DFT results

With SG4, we obtain for NiCo2Ge2 [P4/mbm] (under 10 GPa) a mean density of states in a window of roughly ±0.2 eV centred on E_F of 0.667 states/eV per atom.
Calculations on La2RhIn4Pb2 [I4/mmm] with MACE-MPA-0 (machine-learned potential) yield a cell volume per atom of 27.5 Å3/atom.
With MVS, we obtain for cubic ZrCuF6 (remark: doubtful: the average over energy may be far from the value at the Fermi level itself, and can even change the other way) a mean density of states in a window of roughly ±0.2 eV centred on E_F of 0.525 states/eV per atom.
With GGA-PBEsol, we obtain for TiCo2Ge [P4/mmm] a cell volume per atom of 12.2 Å3/atom.
With r2SCAN+D3(BJ), we obtain for zirconium(II) iodide [R-3] a formation energy of -1.20 eV/atom. Experimentally, ZrI2 (phase not stated) has a formation enthalpy of -0.895 eV/atom (298 K).
Calculations on beta-SnS [Cmcm] (-2% biaxial strain in the (010) plane) with HSE yield a calculated direct gap E_g,dir of 1.221 eV and a harmonic mean of the directional hole effective masses of 0.124 m0. Experimentally, unstrained SnS (alpha-SnS, orthorhombic Pnma) has a smallest direct gap of 1.39 eV (single crystal, 27 K, spectroscopic ellipsometry). Experimentally, unstrained SnS (orthorhombic, Pnma) has a hole mass of 0.95 m_e (density-of-states).
With GGA-PBEsol, we obtain for W5Mo7 [P2/m] a lowest zone-centre optic mode frequency (negative when imaginary) of 118.5 cm-1, a spectral reflectance at 589 nm of 59.30 % and a n(193 nm) of 0.962.
With DFT-LDA, we obtain for PbMoF6 [R-3m] a mean density of states in a window of roughly ±0.2 eV centred on E_F of 0.860 states/eV per atom, a spin polarisation near the Fermi level of 100 % and a largest on-site spin moment of 1.582 Bohr magnetons.
Calculations on indium(II) telluride-II with GGA-PBEsol yield a mean density of states in a window of roughly ±0.2 eV centred on E_F of 0.469 states/eV per atom and a ⟨v_F⟩ of 9.923 10⁵ m/s.
With HSE, we obtain for nickel trialuminide [Pmmm] (-1.6% equibiaxial strain in (010)) a mean density of states in a window of roughly ±0.2 eV centred on E_F of 0.299 states/eV per atom and a ⟨v_F⟩ of 9.727 10⁵ m/s.
Calculations on Ba2MgUO6 [Fm-3m] (+2% equibiaxial strain in (111)) with HSE yield a calculated energy gap of 3.89 eV.
Calculations on AgInS [Ima2] (at the lattice parameters of AgAuS) with r2SCAN+D3(BJ) yield an average nearest-neighbor distance ⟨d_NN⟩ of 2.588 Å and a mean distance d_avg of the 2 nearest atoms from the In site of 2.752 Å.
Calculations on EuCu2Si2 [I4/mmm] (under 16 GPa) with PBEsol+U yield a mean density of states in a window of roughly ±0.2 eV centred on E_F of 0.594 states/eV per atom, a spin polarisation near the Fermi level of 57.91 % and a largest on-site spin moment of 6.307 Bohr magnetons.
With GGA-PBEsol, we obtain for BaSrMg5Ag5 [Pmmm] a cell volume per atom of 23.3 Å3/atom.
With GGA-PBEsol, we obtain for La2PdAs2 [P63/mmc] (at 1 GPa) a mean density of states in a window of roughly ±0.2 eV centred on E_F of 0.232 states/eV per atom.
Calculations on Hg2NCl [P6_3/mmc] with GGA-PBEsol (remark: without LO-TO splitting) yield a highest Γ-point phonon frequency of 725 cm-1.
Calculations on In5GaAs3Sb3 [P3m1] with MACE-MPA-0 (machine-learned potential) yield a formation energy of -0.15 eV/atom.
With optB88-vdW, we obtain for AuPbSb [F-43m] a lowest zone-centre optic mode frequency (negative when imaginary) of 76.28 cm-1.
Calculations on ordered Ti0.75Hf0.25S0.25Se1.75 [Cm] with r2SCAN+rVV10 yield a mean distance d_avg of the 6 nearest atoms from the Ti site of 2.554 Å.
With PET-MAD-S 1.6 (machine-learned potential), we obtain for NbW3SSe7 [Cm] (remark: doubtful: it includes the strain energy of another functional's geometry) a formation energy of -0.74 eV/atom.
Calculations on Pt [R-3m] with PET-OMat-S (machine-learned potential) yield an arithmetic mean of the Voigt and Reuss shear moduli of 38.92 GPa, an isotropic Young's modulus in the Voigt–Reuss–Hill (VRH) scheme of 110.9 GPa, a second-order elastic constant C11 of 314.1 GPa, a second-order elastic constant C12 of 228.0 GPa, a second-order elastic constant C13 of 198.7 GPa and a second-order elastic constant C33 of 334.0 GPa. Experimentally, Pt (Fm-3m) has a shear modulus of 63.12 GPa (298 K). Experimentally, Pt (fcc, Fm-3m) has a Young's modulus of 168 GPa.
With r²SCAN, we obtain for TlSb2 [P6/mmm] a cell volume per atom of 29.0 Å3/atom.
Calculations on Mg2Zn3SeSTe3 [C2221] with PET-OMAD-S+D3(BJ) (machine-learned potential) (remark: without LO-TO splitting) yield a highest Γ-point phonon frequency of 329 cm-1.
Calculations on NbRhCu2Ni2 [Imm2] with r²SCAN yield a formation energy of -0.18 eV/atom.